DFT results

[PET-MAD-S 1.6 (machine-learned potential)] Ni2LaP2 (I4/mmm) (remark: doubtful: it relaxed to a cell whose proportions differ from the given one's by over 8%): volume = 15.8 Å³/atom [observed: volume 15.47 Å³/atom (diffraction)]
[PBE] Sc2O2Se (I4/mmm): volume = 15.1 Å³/atom